DFT results

Experimentally, GeTe (Fm-3m) at ambient pressure has a volume of 27.27 Å³/atom (diffraction). Calculations on cubic GeTe (under 4 GPa pressure) with r2SCAN+SOC yield a V/N of 24.9 Å³/atom.

Calculations on Zr4CrN5 (R-3m, no. 166) (under uniaxial strain of +2.4% in the [0001] direction) with PBEsol yield a unit cell dimension a of 3.163 Å, a c of 38.83 Å, a theoretical density of 7.212 g/cm3, a mean nearest-neighbour distance of 2.221 Å, a smallest first-neighbour distance of nitrogen of 2.118 Å and a distance from nitrogen to the furthest atom in its first coordination sphere of 2.289 Å.

Calculations on Cs2HfF4Br2 (C2/m) (+2% biaxial strain in the (001) plane) with r2SCAN yield an energy relative to the unstrained structure of 1.197 meV per atom and an average in-plane normal stress (+ tensile, − compressive) of 0.477 GPa.

As measured, FePt (P4/mmm) has a volume of 13.70 Å³/atom (diffraction). Calculations on L10 FePt with PBEsol yield a V/N of 13.4 Å³/atom.

Calculations on C3Se8 (P-1, no. 2) (under 1 GPa pressure) with PBEsol+D3 yield a me* of 1.38 mₑ.

Calculations on UNiSb (P63/mmc, no. 194) with HSE06 yield a calculated energy gap of 0.00 eV.

Calculations on TiAl2 (I41/amd) (at 5 GPa) with PBEsol+DMFT yield a maximum dynamically screened moment of a d shell in the paramagnetic state of 0.094 Bohr magnetons, a largest instantaneous d-shell magnetic moment of 1.650 Bohr magnetons and a mass enhancement m*/m of 1.138.

With PET-OMat-S+D3(BJ) (machine-learned potential), we obtain for C14H16N2S6 (P-1, no. 2) (under 4 GPa pressure) a V/N of 9.1 Å³/atom.

With PBEsol, we obtain for TaCr2B4 (Immm) a ΔEf of -0.60 eV/atom.

With HSE06+D3, we obtain for C18H10S4 (P-1, no. 2) (under 8 GPa pressure) (remark: doubtful: the cell isn't fully relaxed) a calculated energy gap of 1.09 eV.

Calculations on 21H-SiC ((0001)-plane biaxial strain: -3%) with r2SCAN yield a strain perpendicular to the (0001) plane of 0.578 %.

With r2SCAN, we obtain for Sc2Ag (I4/mmm, no. 139) a near-Fermi-level density of states (DOS, window half-width ≈ 0.2 eV) of 1.708 states/eV per atom and an average band velocity magnitude at EF of 2.231 10⁵ m/s.

Calculations on ScAuIn (P-62m) with optPBE-vdW yield a V/N of 21.0 Å³/atom.

Calculations on ScBi3Ru2O9 (C2/m) with r2SCAN+rVV10 yield a magnetic moment of 0.15 Bohr magnetons per atom.

With r2SCAN, we obtain for Fe3Co2Ni (P-3m1, no. 164) a ΔEf of -0.13 eV/atom.

With rMS-RPBEl, we obtain for bcc Ar (Im-3m) (remark: doubtful) a hole eff. mass (directional harmonic avg.) of 4.074 mₑ.

Calculations on YGe2TaO8 (I-4m2, no. 119) with LAK yield a V/N of 12.1 Å³/atom.

With LAK, we obtain for BiTaTe4 (C2/m, no. 12) (remark: doubtful: it includes the strain energy of another functional's geometry) a ΔEf of -0.12 eV/atom.

With PET-OMat-S (machine-learned potential), we obtain for Mg2RuCu (P4/mmm, no. 123) ((110)-plane biaxial strain: +3%) an energy relative to the unstrained structure of 13.91 meV per atom and an average in-plane normal stress (+ tensile, − compressive) of 4.786 GPa.

Calculations on ordered Hf3Ga0.5Al0.5 (P-6m2, no. 187) with PBEsol yield a calculated energy gap of 0.00 eV.

With r2SCAN+D3(BJ), we obtain for N (Immm, no. 71) (under 6 GPa pressure) a me* of 1.27 mₑ.

With MACE-MPA-0 (machine-learned potential), we obtain for Ca2Mo2NO5 (P4/mmm, no. 123) a V/N of 12.9 Å³/atom.

Calculations on ZrSnPtSe6 (P3m1, no. 156) with rSCAN yield a calculated minimum direct energy gap of 1.076 eV.

When CdTe (P63mc) is measured, the band gap is 1.47 eV (film, UV-Vis absorption). With rSCAN, we obtain for wurtzite CdTe (P63mc) (+3.6% shear strain between [11-20] and [1-100]) a calculated minimum direct energy gap of 1.073 eV.